DFT results

Experimentally, InSb (F-43m) has a density of 5.775 g/cm³ (298 K). Experimentally, InSb (P63mc) has a = 4.571, c = 7.522 Å (nanostructure, X-ray diffraction). wurtzite InSb (P63mc) was studied in PBE, where its unit-cell parameter a equals 4.680 Å, its cell parameter along the c axis equals 7.700 Å, its density equals 5.380 g/cc and its mean nearest-neighbour (NN) spacing equals 2.870 Å. Pb3Si3N8 (Pm) was studied in PET-MAD-S 1.6 (machine-learned potential), where its minimum optical phonon frequency ω$_{min}$ at the Γ point (imaginary modes negative) equals -67.50 cm^-1. Measurements on Cr2S3 (R-3) find a band gap of 0.98 eV (powder, UV-Vis absorption). rhombohedral Cr$_{2}$S$_{3}$ was studied in PBE, where its theoretical lowest direct band-gap energy E$_{dir}$ equals 0.598 eV. Ba$_{3}$LaBi$_{2}$ (#71) was studied in PBE, where its minimum optical phonon frequency ω$_{min}$ at the Γ point (imaginary modes negative) equals 38.83 cm^-1. Within MACE-MPA-0 (machine-learned potential), Ti3NbC4 (R-3m) (remark: without LO-TO splitting) is found to have a highest optical phonon frequency at Γ of 708 cm^-1. LiCuInS$_{3}$ (#44) (at 4.5 GPa) was studied in PBEsol, where its electronic DOS in a window of about ±0.2 eV centered on the Fermi energy equals 0.339 states/eV per atom. Within SevenNet-0 (machine-learned potential), Co$_{2}$PtMn (#47) (remark: not the ground state; doubtful: it relaxed to a cell whose proportions differ from the given one's by over 8%) is found to have a volume of 12 Å³/atom. RuNb$_{3}$O$_{8}$ (#148) was studied in SevenNet-0 (machine-learned potential), where its ΔH$_{f}$ equals -2.1 eV per atom. Within rVV10, Hf$_{2}$Ta$_{3}$C$_{5}$ (#12) is found to have a theoretical bandgap energy of 0.0 eV. In the lab, Rh (Fm-3m) shows a bulk modulus of 275 GPa (fcc). Within MACE-MPA-0 (machine-learned potential), Rh (Fm-3m) is found to have a bulk modulus B of 298 GPa. Within LDA, GeSb$_{2}$Te$_{4}$ (#119) is found to have a volume of 31 Å³/atom. Experiment gives Li3N (P6/mmm) a volume of 11.36 Å³/atom (diffraction). beta-Li$_{3}$N was studied in LDA, where its volume equals 8 Å³/atom. In experiments on InN (F-43m), the highest zone-centre phonon is 457 cm⁻¹ (film, Raman scattering). rock salt InN (-1.5% biaxial strain in the (001) plane) was studied in MACE-MPA-0 (machine-learned potential) (remark: without LO-TO splitting), where its highest optical phonon frequency at Γ equals 273 cm^-1. Within PBEsol, M-YTaO4 (C2/c) is found to have a ΔE relative to P2/c of 5.84 meV/atom. As measured, ZnSe (F-43m) has a density of 5.27 g/cm³ (300 K) and a = 5.67 Å (cubic). zinc-blende ZnSe (F-43m) was studied in PBEsol, where its density equals 5.341 g/cc, its mean nearest-neighbour (NN) spacing equals 2.443 Å, its unit-cell parameter a equals 5.641 Å and its mean Se-site bond distance (CN = 4) equals 2.443 Å. Within PBEsol, Sn2Si2CGe3 (R3m) (-2% biaxial strain in the (0001) plane) is found to have a unit-cell parameter a of 3.832 Å, a cell parameter along the c axis of 39.24 Å, a density of 5.226 g/cc, a mean nearest-neighbour (NN) spacing of 2.280 Å, a minimum first-shell coordination distance d$_{min}$ of Ge of 2.362 Å and a longest Ge–X distance (X = first-shell neighbor) of 2.627 Å. B2 CoAl (+1% biaxial strain in the (110) plane, other dimensions held) was studied in PET-MAD-S 1.6 (machine-learned potential) (remark: without LO-TO splitting), where its highest optical phonon frequency at Γ equals 349 cm^-1. Sn$_{2}$CO$_{6}$ (#5) was studied in LDA, where its volume equals 12 Å³/atom. Within PBEsol, AuInTe$_{2}$ (#166) (remark: without LO-TO splitting) is found to have a highest optical phonon frequency at Γ of 120 cm^-1. In experiments on GaAs (F-43m) at ambient pressure, the bulk modulus is 74.66 GPa (298 K, isothermal). Within optB88-vdW, GaAs (#107) (at 1.5 GPa) is found to have a bulk modulus B of 65 GPa. TiSiO$_{4}$ (#216) (at 1.5 GPa) was studied in PBEsol, where its minimum optical phonon frequency ω$_{min}$ at the Γ point (imaginary modes negative) equals -66.66 cm^-1 and its average high-frequency dielectric constant equals 2.589. Within r2SCAN, Sr$_{2}$HfTiO$_{6}$ (#38) is found to have a volume of 13 Å³/atom. An ultrathin sheet of HfPtS$_{2}$Se$_{2}$ (+0.8% biaxial strain in its plane) was studied in PBE0@PBE, where its theoretical bandgap energy equals 2.0 eV. Within rSCAN, CuAl$_{3}$ (#166) (remark: doubtful) is found to have a ⟨v$_{F}$⟩ of 9.558 10⁵ m/s. Ru$_{3}$Co$_{5}$ (#25) (on the lattice of Fe3Co5) was studied in WC, where its electronic DOS in a window of about ±0.2 eV centered on the Fermi energy equals 1.268 states/eV per atom, its electron spin polarization in an energy window around E$_{F}$ equals -15.68 % and its largest on-site spin moment equals 1.576 μB. Within PBE, w-BN (+3% biaxial strain in the (0001) plane, other dimensions held) is found to have a mean nearest-neighbour (NN) spacing of 1.582 Å, a minimum first-shell coordination distance d$_{min}$ of N of 1.582 Å and a longest N–X distance (X = first-shell neighbor) of 1.607 Å. PbMoO$_{3}$ (#221) (at 20 GPa) was studied in WC, where its electronic DOS in a window of about ±0.2 eV centered on the Fermi energy equals 0.357 states/eV per atom. B2 IrAl (Pm-3m) was studied in LDA, where its volume equals 13 Å³/atom. Co$_{2}$IrAl (#71) was studied in PET-OMat-S (machine-learned potential), where its bulk modulus B equals 190 GPa. Within GFN1-xTB (tight binding), an ultrathin sheet of NbWMo$_{2}$S$_{5}$Se$_{3}$ (+1% biaxial strain in its plane) is found to have a theoretical bandgap energy of 0.0 eV. ScInN2 (R-3m) (-0.8% uniaxial strain along [0001]) was studied in PBEsol, where its electron effective mass m* equals 0.71 m0. Within PBEsol, InSnTe$_{2}$ (#123) (+0.5% biaxial strain in the (001) plane) (remark: without LO-TO splitting) is found to have a highest optical phonon frequency at Γ of 105 cm^-1.